First-principles data

Compound; Space group; System; measured; Functional; Remark; Result
NbW3S7Se; P3m1; -; -; PBE+D3(BJ); -; "unit cell dimension a 3.203 Å; c-axis length 24.23 Å; calculated density 7.310 g/cm3; ⟨dNN⟩ 2.432 Å; shortest S–X distance (X in the first shell) 2.408 Å; distance from sulfur to the furthest atom in its first coordination sphere 2.445 Å"
CoPtNi; P3m1; -; -; PBEsol; -; formation energy from the elements 0.01 eV/atom
Ge3C; C2/m; -; -; r2SCAN; -; DOS near EF (about ±0.2 eV) 0.298 states/eV per atom
lithium iodide (LiI); P63/mmc; -; "LiI (Fm-3m): refractive index = 1.96 (298 K, Eu-activated); LiI (phase not stated): electronic permittivity = 3.8 (from n squared)"; PBE; -; "softest optical mode frequency at q = 0 (negative if unstable) 53.76 1/cm; direction-averaged optical dielectric constant 4.171; n∞ (orientational average) 2.042; birefringence Δn (ne − no) -0.005"
TaNbV2O10; Pm; -; -; r2SCAN; -; calculated lowest direct bandgap 2.106 eV
Zr2NbN3; I4/mmm; +1.5% [001] uniaxial strain; -; PBE; -; "DOS near EF (about ±0.2 eV) 0.404 states/eV per atom; ΔE vs. the undeformed cell 3.707 meV per atom; σ_uniaxial (tensile > 0) 6.703 GPa"
Na; Im-3m; -; volume = 37.71 Å³/atom (5 K, diffraction); PBEsol; -; average volume per atom 35.9 A^3/atom
In3Ga4Sb2As5; R3m; -; -; PET-OMAD-S (machine-learned potential); without LO-TO splitting; highest phonon wavenumber at q = 0 (without LO–TO splitting) 249 1/cm